compound	space group	case	theory	remark	result	lab value
SnSiC	P-3m1	-3% uniaxial deformation along [1-100]	HSE	without LO-TO splitting	top zone-centre optical mode 887 cm⁻¹	-
RhCuTe4	P2/m	-	r²SCAN	-	N(E) within ~0.4 eV of EF 0.326 states/eV per atom; highest zone-center phonon frequency of the computed cell 224.2 cm⁻¹	-
InAlS2	I212121	-	PET-OMAD-S (machine-learned potential)	-	atomic volume 25 Å3/atom	-
NaRbS	P42/mmc	-	LDA	-	computed minimum direct energy gap 1.635 eV	-
ZnSe	P42/mnm	-	rSCAN	-	atomic volume 24 Å3/atom	ZnSe (F-43m): volume = 22.55 Å³/atom (diffraction)
1T-TiS2	-	under +1.12% shear between [11-20] and [1-100]	HSE06+D3(BJ)	without LO-TO splitting	top zone-centre optical mode 415 cm⁻¹	-
AuAsTe	Cm	-	r²SCAN+D3(BJ)	-	minimum optical phonon frequency ω_min at the Γ point (imaginary modes negative) 51.53 cm⁻¹	-
W2IrRh	Pmm2	-	GGA-PBEsol	-	bulk modulus 342 GPa	-
Ga2AlPAs2	P3m1	biaxially strained by +0.75% in the (0001) plane	HSE	-	computed minimum direct energy gap 1.937 eV	-
Ga6P5Sb	P3m1	-	r²SCAN	-	density 4.458 g/cm^3; average nearest-neighbor distance 2.385 Å; lattice parameter along the a axis 3.921 Å; unit-cell parameter c 19.45 Å; mean distance between the gallium site and the 4 closest atoms 2.413 Å	-
LiSH	Ama2	-	HSE	-	atomic volume 16 Å3/atom	volume = 15.90 Å³/atom (diffraction)
Ir4Pd	I4/m	-	r²SCAN	-	atomic volume 14 Å3/atom	-
AgLiZnTe2	P3m1	-	HSE	-	computed minimum direct energy gap 1.464 eV	-
Ca2InGaN2	P4mm	pressurized to 3 GPa	r²SCAN	-	lattice parameter along the a axis 3.564 Å; unit-cell parameter c 7.770 Å; density 4.925 g/cm^3; average nearest-neighbor distance 2.087 Å	-
MgTaPd6	P4/mmm	-	optB86b-vdW	-	N(E) within ~0.2 eV of EF 0.454 states/eV per atom	-
MgGeN2	I-42d	-	GGA-PBEsol	-	orientationally averaged refractive index in the long-wavelength limit 2.258; signed birefringence (nε − nω) 0.091	-
γ-InSe	-	biaxially strained by -3% in the (0001) plane	r²SCAN+D4	-	elastic strain energy 15.49 meV/atom; mean biaxial stress (tension positive) -2.856 GPa	-
Sn2S2SeTe	P3m1	+1% uniaxial deformation along [1-100]	HSE06+D3(BJ)	-	computed VBM–CBM gap 0.0 eV	-
W3NbRh2	Fmm2	-	PET-MAD-S 1.6 (machine-learned potential)	-	E_f 0.0 eV/atom	-
NaLiH4O2BrI	Pm	pressurized to 2 GPa	HSE	-	atomic volume 15 Å3/atom	-
Cu2ZnGeTe3S	Cm	+1.2% uniaxial deformation along [010]	PET-OMAD-S (machine-learned potential)	-	atomic volume 24 Å3/atom	-
SrCaZn	P4/nmm	-	HSE	-	minimum optical phonon frequency ω_min at the Γ point (imaginary modes negative) 63.16 cm⁻¹	-
NaLiZnS2	P3m1	-	WC	-	atomic volume 18 Å3/atom	-
MgCdZn5Te7	R3m	-	SCAN+rVV10	-	computed VBM–CBM gap 1.3 eV	-